Calculated properties

compound & symmetry & system & functional & remark & result & measured \\
\hline
AuSnSb & F-43m, #216 & - & r2SCAN & - & E_f 0.03 eV atom⁻¹ & - \\
C5FeS5 & C2/c, #15 & - & rVV10 & without LO-TO splitting & highest optical phonon frequency at Γ 1370 cm-1 & - \\
orthorhombic chromium monoboride & - & under +4.5% shear between [001] and [100] & rev-vdW-DF2 & - & electronic density of states near the Fermi level (within about 0.2 eV) 0.674 states/eV per atom; mean Fermi velocity ⟨vF⟩ 3.332 10⁵ m/s & - \\
Hg4Sn4PNAs6 & P1, #1 & - & PBEsol & - & average volume per atom 25.9 Å^3/atom & - \\
C14 Laves phase TiCr2 & - & - & MS1 & - & average volume per atom 13.1 Å^3/atom & volume = 14.05 Å³/atom (diffraction) \\
Zn6SSe2Te3 & Pmm2, #25 & - & HSE06 & - & calculated E_gap 1.87 eV & - \\
C26H18N4Ni & Cmc21, #36 & at 1.5 GPa & r2SCAN & - & mh* (harmonic average over directions) 2.979 m_e & - \\
B2 cobalt monosilicide & - & (001) biaxial strain, ε∥ = -4.5%, ε⊥ = 0 & PBEsol & - & electronic density of states near the Fermi level (within about 0.2 eV) 0.695 states/eV per atom; mean Fermi velocity ⟨vF⟩ 3.195 10⁵ m/s; electron spin polarization in an energy window around EF -36.51 %; largest single-site spin moment (m_max) 0.367 μB; E_strain 65.89 meV/atom; average of the two in-plane principal stresses (tension taken as positive) -25.90 GPa & - \\
LiNaBi2Ti4O12 & Amm2 & - & mBEEF & doubtful: it includes the strain energy of another functional's geometry & E_f -2.66 eV atom⁻¹ & - \\
Cu3MnSe2S2 & Cmm2, #35 & - & PET-OMat-S (machine-learned potential) & - & E_f -0.34 eV atom⁻¹ & - \\
SiSn & P-3m1, #164 & ε_[11-20] = -2%, uniaxial & evGW@r2SCAN & doubtful & calculated E_gap 0.58 eV & - \\
Li5NCl2 & Immm, #71 & - & PBEsol+D3(BJ) & doubtful & mh* (harmonic average over directions) 3.123 m_e & - \\
CuTi4Al5 & P4/mmm & +0.75% shear strain between [001] and [110] & r2SCAN & - & mean nearest-neighbour distance 2.737 Å; shortest Al–neighbor distance in the first coordination shell 2.556 Å; longest Al bond length in the first coordination shell 2.861 Å & - \\
TaNi6Si & P4/mmm, #123 & - & optB88-vdW & - & calculated E_gap 0.00 eV & - \\
HgMg2S2Se & P3m1 & - & PBEsol & - & bulk modulus 54 GPa & - \\
IrPt & I41/amd, #141 & - & PBEsol & - & stiffness matrix element C13 251.9 GPa; stiffness matrix element C33 509.8 GPa; stiffness matrix element C44 176.4 GPa; ν_VRH 0.301; longitudinal wave velocity of the polycrystalline aggregate 4.955 km/s; S-wave velocity of the polycrystalline material 2.643 km/s & - \\